{"compound": "ZnGeAs2", "space_group": "P-4m2", "method": "HSE", "computed minimum direct band gap [eV]": 0.24, "computed band gap including spin-orbit coupling [eV]": 0.09, "computed SOC-corrected minimum direct gap [eV]": 0.14, "experiment": "ZnGeAs2 (chalcopyrite, I-42d): band gap 1.15 eV (at Γ)"}
{"compound": "Sr2MnPtO6", "space_group": "I4/m", "method": "r²SCAN+U", "L* (CIELAB colour)": 54, "CIELAB a* (+ red, − green)": 5, "color parameter b*": 4, "C*_ab": 6}
{"compound": "KSbO3 (potassium metaantimonate)", "space_group": "Fd-3m", "method": "r²SCAN", "cell volume per atom [A^3/atom]": 14, "experiment": "KSbO3 (R-3): volume 15.11 Å³/atom (diffraction)"}
{"compound": "YInSe3", "space_group": "R3m", "method": "r²SCAN+rVV10", "bulk modulus [GPa]": 36}